Formula, Space group, System, Functional, Calculated energy gap [eV], experiment
gallium nitride, -, -, GW (G0W0 from PBE), 2.6, "band gap = 3.39 eV (wurtzite, 298 K)"
La₃O₆Y, "P3m1, no. 156", "(11-20)-oriented surface, thickness t = 3.8 Å", DFT-PBE, 2.8, -
S₂SnTe₂W, "Imm2, no. 44", "(1 1 0)-oriented surface, thickness t = 5.4 Å", revPBE, 0.5, -
tetragonal hafnia, -, "(1 0 0)-oriented surface, thickness t = 5.4 Å", DFT-r2SCAN, 3.1, bulk HfO2 (phase not stated): band gap = 5.6 eV
ordered Sn₀.₅Ge₀.₅S₀.₅Te₀.₅, "R3m, no. 160", "(11-20)-oriented surface, thickness t = 8.3 Å", DFT-r2SCAN, 0.8, -
ClF₃H₂In₂, "Fmmm, no. 69", -, HSE06+D3(BJ), 1.4, -
CoCuSn₂, "P-3m1, no. 164", -, DFT-PBEsol, 0.0, -
rock-salt scandium nitride, -, "(1 1 0)-oriented surface, thickness t = 11.2 Å", DFT-r2SCAN, 0.2, bulk ScN (Fm-3m): band gap = 0.9 eV
L12 Ag₃Au, "Pm-3m, no. 221", "(1 1 1)-oriented surface, thickness t = 9.6 Å", PW91, 0.0, -
Cd₄O₃S, "Pm-3m, no. 221", -, RPBE, 0.0, -
BrCl₂CsPb perovskite, "P4/mmm, no. 123", -, DFT (LDA), 1.4, "BrCl2CsPb (alloy, Pnma): band gap = 2.88 eV"
Cd2Ti3O8, R-3m, -, DFT-HSE06, 3.3, -
PdPtSe₄, "P2₁/c, no. 14", "(0 0 1)-oriented surface, thickness t = 5.9 Å", DFT-PBE, 1.0, -
4H-germanium, -, "(0001)-oriented surface, 6.6 Å thick hydrogen-passivated film", r2SCAN+D3(BJ), 1.0, -
half-Heusler PdSnTi, -, -, DFT-PBE, 0.5, -
zinc silicon nitride, "P3m1, no. 156", -, DFT-PBEsol, 0.7, -
MgNa₂Sn, "P6₃/mmc, no. 194", "(10-10)-oriented surface, thickness t = 13.0 Å", DFT-PBEsol, 0.0, -
cubic sodium sulphide, -, "(1 1 1)-oriented surface, thickness t = 11.3 Å", HSE03, 3.1, -
GaInO₃, "R-3, no. 148", "(0001)-oriented surface, thickness t = 4.8 Å", WC, 1.3, "bulk GaInO3 (β-Ga2O3 type, C2/m): band gap = 3.3 eV (approximate)"
Al₇Ni, "P-6m2, no. 187", "(11-20)-oriented surface, thickness t = 7.1 Å", DFT-PBE, 0.0, -
BiSbI6, R3, "sheet, 2 layers", HSE06@PBE, 2.8, -
arsenic selenide, "R-3m, no. 166", "2D sheet, number of layers: 2", PBE+D3, 0.6, "bulk As2Se3 (amorphous): optical gap = 1.73 eV (300 K, bulk glass)"
AlSiTi, "Fdd2, no. 43", -, DFT-PBEsol, 0.0, -
ordered GaSe₀.₅S₀.₅, "P-3m1, no. 164", "2D sheet, 1-layer slab", HSE06@PBE, 3.1, -
TiGeO4, Cmmm, "(010) surface, 6.5 Å film", HSEsol, 3.3, -
Si2GeSn, R3m, "(11-20) surface, 10.2 Å film, hydrogen-capped", DFT-PBE, 0.9, -
AlGaSc, "Imma, no. 74", -, DFT-PBE, 0.0, -
ordered Cd₀.₅Zn₀.₅O, "P3m1, no. 156", "(11-20)-oriented surface, thickness t = 5.2 Å", HSE06@PBE, 2.5, -
MoReS₂Se₂, "Cm, no. 8", "2D sheet, number of layers: 2", rev-vdW-DF2, 0.0, -
MnP-type chromium phosphide, -, "(1 0 0)-oriented surface, thickness t = 8.0 Å", DFT-r2SCAN, 0.0, -
O₆SnSr₂Zr, "P4/mmm, no. 123", -, DFT-PBEsol, 3.6, -
Al₂BiGa₅O₁₂, "R3, no. 146", -, DFT-PBE, 1.9, -